## CsCl-type LiPd (#221)
PBEsol results
volume: 12.7 Å³ per atom
observed: volume = 13.31 Å³/atom (diffraction)

## B2Al2PSb2As (C2)
PBEsol results
volume: 19.6 Å³ per atom